[PBE] Pd5Ni3 [Cmm2]: V/N = 14 Å³ per atom
[revTPSS] PbSi7 [Pm] (remark: doubtful: it includes the strain energy of another functional's geometry): ΔE_f = 0.2 eV/atom
[HSE06@PBE] Pb2GaNbO6 [P4/mmm], (100) biaxial strain, ε_∥ = +1%, ε_⊥ = 0: calculated energy gap = 2.8 eV
[PBE] PbHfO2S [P4/mmm], pressure: 12 GPa: V/N = 16 Å³ per atom
[HSE06@PBE] MgGa2O4 [R3m]: calculated direct gap E_g,dir = 3.945 eV
[PBE] Pt2CoNiSi4 [Pm]: a-axis length = 5.348 Å, b lattice parameter = 3.485 Å, c = 5.885 Å, volumetric mass density = 9.387 g/cm³, average nearest-neighbor distance = 2.354 Å, conventional unit cell angle β = 90.14 °
[PBEsol] ordered In0.5Al0.5Bi [R3m], biaxially strained by +0.8% in the (0001) plane: V/N = 35 Å³ per atom
[SCAN] NbSn3S8 [Cmmm], pressure: 1.5 GPa: density of states N(E) averaged over approximately E_F ± 0.4 eV = 0.353 states/eV per atom
[PBEsol] TiTa2Al9 [Fmmm], biaxially strained by +0.5% in the (001) plane: V/N = 16 Å³ per atom
[PBEsol] Pb2SSe [P4/mmm]: a-axis length = 4.244 Å, c = 6.003 Å, volumetric mass density = 8.069 g/cm³, average nearest-neighbor distance = 3.001 Å
[r2SCAN] GaAlAsSb [P3m1]: V/N = 26 Å³ per atom
[Tersoff (force field)] ordered Si0.5Ge0.5 [P-3m1]: incompressibility = 86 GPa
[PBE] MoP [P-6m2]: V/N = 15 Å³ per atom; vs measured: volume 14.35 Å³/atom (diffraction)
[SCAN] Ti8C5 [R-3m]: ΔE_f = -0.9 eV/atom
[rev-vdW-DF2] AsBN2 [R3m] (remark: doubtful: the cell is unstable against strain in DFT): elastic stiffness constant C11 = 472.6 GPa, elastic stiffness constant C12 = 106.5 GPa, elastic stiffness constant C13 = 1.99 GPa, elastic stiffness constant C33 = 33.32 GPa, elastic stiffness constant C44 = -92.89 GPa
[PET-MAD-S 1.6 (machine-learned potential)] In4Ga2N3As3 [Cm]: elastic Debye temperature θ_D = 311.1 K
[r2SCAN] LaLuAl2O6 [I-42m], biaxially strained by +1% in the (001) plane: V/N = 11 Å³ per atom
[PET-OMAD-S (machine-learned potential)] ZnIn2Se4 [I-4], -2% biaxial strain in the (001) plane: lowest optical phonon frequency at Γ (imaginary shown as negative) = 63.64 cm⁻¹
[PBEsol] CdHgSTe [P3m1], ε_[0001] = +2.4%, uniaxial: V/N = 30 Å³ per atom
[SevenNet-l3i5 (machine-learned potential)] Ta2MoOs [Fm-3m], biaxially strained by +1.5% in the (001) plane (remark: without LO-TO splitting): ω_max(Γ) = 143 cm⁻¹
[LDA] NbMo3S7Se [P3m1]: density of states N(E) averaged over approximately E_F ± 0.4 eV = 0.198 states/eV per atom
[PBEsol] Pd [Fm-3m]: density of states N(E) averaged over approximately E_F ± 0.2 eV = 2.134 states/eV per atom, mean magnitude of the group velocity on the Fermi surface = 2.932 10⁵ m/s
[PBEsol] Al8NAs4Sb3 [P3m1], pressure: 1 GPa: a-axis length = 4.014 Å, c = 26.54 Å, volumetric mass density = 4.013 g/cm³, average nearest-neighbor distance = 2.400 Å, shortest bond length from Al to its first coordination sphere = 1.853 Å, maximum first-shell Al–neighbour separation r_max = 2.662 Å
[Buckingham (force field)] anatase TiO2 [I41/amd]: structural energy difference relative to the P6422 form = -416.8 meV atom⁻¹
[PBEsol] defect chalcopyrite CdGa2Te4 [I-4], biaxially strained by +1% in the (100) plane: c = 11.91 Å, volumetric mass density = 5.707 g/cm³, average nearest-neighbor distance = 2.664 Å, shortest bond length from Cd to its first coordination sphere = 2.816 Å, maximum first-shell Cd–neighbour separation r_max = 2.817 Å, lattice strain perpendicular to the (100) planes = -1.003 %; vs measured: unstrained CdGa2Te4 (I-4): c = 11.8 Å; unstrained CdGa2Te4 (defect chalcopyrite, I-4): density 5.77 g/cm³
[PET-OMat-S (machine-learned potential)] rock salt LaS [Fm-3m], (001) biaxial strain, ε_∥ = +2%, ε_⊥ = 0 (remark: without LO-TO splitting): ω_max(Γ) = 249 cm⁻¹
[LDA] Pb2ZrTiO6 [Amm2], -2% uniaxial strain along [010] (remark: doubtful): directionally averaged hole effective mass (harmonic mean) = 0.561 mₑ
[rev-vdW-DF2] BiFeO3 [P4mm]: calculated energy gap = 0.4 eV
[mBJ] GaN [P63/mmc], pressure: 1.5 GPa: directionally averaged hole effective mass (harmonic mean) = 2.005 mₑ; vs measured: GaN (wurtzite, P63mc) at ambient pressure: hole mass 0.8 m_e (approximate)
[PBE+D3(BJ)] AlPS4 [P222]: ΔE_f = -0.6 eV/atom
[MACE-MPA-0 (machine-learned potential)] LaLuO3 [P63/mmc]: V/N = 16 Å³ per atom
[PBEsol] NaLaMn2O6 [P4/mmm], AFM, alternating (001) planes: net magnetization = 0.0 μ_B/atom